Calculated properties

Within PBEsol, SnTaF6 (space group Fm-3m) (on the lattice of FeTaF6) (remark: without LO-TO splitting) is found to have a top optical phonon of 774 cm⁻¹. Within r2SCAN, SSe₂TeZn₄ (space group No. 25) (+2.4% shear deformation between [100] and [010]) (remark: without LO-TO splitting) is found to have a top optical phonon of 288 cm⁻¹. AgTiZn₂ (space group No. 225) (lattice fixed to that of ZrAgZn₂) was studied in PET-OMat-S (machine-learned potential) (remark: without LO-TO splitting), where its top optical phonon equals 186 cm⁻¹. PtRu (space group No. 123) (+1.8% shear deformation between [100] and [001]) was studied in optB88-vdW (remark: without LO-TO splitting), where its top optical phonon equals 201 cm⁻¹. CHf₂Zr₂ (space group No. 123) was studied in SevenNet-0 (machine-learned potential) (remark: without LO-TO splitting), where its top optical phonon equals 465 cm⁻¹. Within SevenNet-l3i5 (machine-learned potential), Ag₅InO₄ (space group No. 10) (remark: doubtful: it relaxed to a cell whose proportions differ from the given one's by over 8%; without LO-TO splitting) is found to have a top optical phonon of 468 cm⁻¹. BeSe₂Te₂Zn₃ (space group No. 25) (pressure: 1.5 GPa) was studied in r2SCAN (remark: without LO-TO splitting), where its top optical phonon equals 487 cm⁻¹. Within PBEsol, AlMnV (space group No. 107) (remark: without LO-TO splitting) is found to have a top optical phonon of 416 cm⁻¹. Within r2SCAN, RhRuSnZn (space group No. 216) (remark: doubtful: differences from other cells or methods may come from unequal k-meshes, smearings or other settings; without LO-TO splitting) is found to have a top optical phonon of 209 cm⁻¹. Rh₃Ti (space group No. 221) (uniaxial strain ε = -1.5% along [111]) was studied in PET-MAD-S 1.6 (machine-learned potential) (remark: without LO-TO splitting), where its top optical phonon equals 234 cm⁻¹. Within HSE12, BaCu₂O₃ (space group No. 65) (remark: without LO-TO splitting) is found to have a top optical phonon of 615 cm⁻¹. Ti2V (space group Cmcm) was studied in HSE06 (remark: without LO-TO splitting), where its top optical phonon equals 285 cm⁻¹. Within PBEsol, BaMgAu2 (space group R-3m) (remark: without LO-TO splitting) is found to have a top optical phonon of 256 cm⁻¹. Be₂Cd₂S₃Se (space group No. 38) was studied in r2SCAN (remark: without LO-TO splitting), where its top optical phonon equals 526 cm⁻¹. Within r2SCAN, Al₃AsBP₃ (space group No. 156) (remark: without LO-TO splitting) is found to have a top optical phonon of 692 cm⁻¹. Within PBEsol, Ca2PdRh (space group Fm-3m) (remark: without LO-TO splitting) is found to have a top optical phonon of 221 cm⁻¹. Within HSE06, In₂TaTi₃ (space group No. 123) (remark: without LO-TO splitting) is found to have a top optical phonon of 255 cm⁻¹. In₂S₂Se₂Zn (space group No. 1) (pressure: 6 GPa) was studied in PBEsol (remark: without LO-TO splitting), where its top optical phonon equals 339 cm⁻¹. Within r2SCAN, CuSiSn₂Sr (space group No. 107) (remark: without LO-TO splitting) is found to have a top optical phonon of 319 cm⁻¹. Within PBEsol, CsKNa2S2 (space group P4mm) (remark: without LO-TO splitting) is found to have a top optical phonon of 229 cm⁻¹. Within PET-OMAD-S (machine-learned potential), Ir₄SSb₄Se₃ (space group No. 146) (lattice fixed to that of Ir₄Bi₄Se₃S) (remark: without LO-TO splitting) is found to have a top optical phonon of 316 cm⁻¹. Within r2SCAN, Na2Cu2TiTe4 (space group C2/m) (remark: without LO-TO splitting) is found to have a top optical phonon of 228 cm⁻¹. AsIn₄NPSb (space group No. 8) (uniaxial strain ε = -0.75% along [010]) was studied in PBEsol (remark: without LO-TO splitting), where its top optical phonon equals 488 cm⁻¹. Within HSE06, KRhSe2 (space group R3m) (+1.5% biaxial strain in the (0001) plane) (remark: without LO-TO splitting) is found to have a top optical phonon of 246 cm⁻¹. NSZr₂ (space group No. 194) was studied in PBEsol (remark: without LO-TO splitting), where its top optical phonon equals 546 cm⁻¹. MgPb₂Se₄Zn (space group No. 111) was studied in PET-OMat-S (machine-learned potential) (remark: without LO-TO splitting), where its top optical phonon equals 236 cm⁻¹. wurtzite GaP (+1.5% biaxial strain parallel to (101̄0)) was studied in r2SCAN (remark: without LO-TO splitting), where its top optical phonon equals 361 cm⁻¹. Experiment gives unstrained GaP (zinc blende, F-43m) a highest zone-centre phonon of 367 cm⁻¹ (Raman spectroscopy). BiMgRb (space group No. 129) was studied in PET-OMat-S (machine-learned potential) (remark: without LO-TO splitting), where its top optical phonon equals 228 cm⁻¹. Ge₃S₂SeTe₃ (space group No. 146) (lattice fixed to that of Hf₃S₂SeTe₃) was studied in r2SCAN+rVV10 (remark: without LO-TO splitting), where its top optical phonon equals 262 cm⁻¹. InVO4 (space group Cmcm) (+0.8% uniaxial strain along [100]) was studied in PBEsol (remark: without LO-TO splitting), where its top optical phonon equals 929 cm⁻¹. As measured, unstrained InVO4 (Cmcm) has a highest zone-centre phonon of 918 cm⁻¹ (Raman). In₂SY₂ (space group No. 166) was studied in SevenNet-l3i5 (machine-learned potential) (remark: without LO-TO splitting), where its top optical phonon equals 273 cm⁻¹. Within optPBE-vdW, CuInSe₂ (space group No. 166) (lattice fixed to that of YCuSe₂) (remark: without LO-TO splitting) is found to have a top optical phonon of 269 cm⁻¹. In experiments on unstrained CuInSe2 (I-42d), the highest zone-centre phonon is 212 cm⁻¹ (unpolarised far-infrared reflectivity).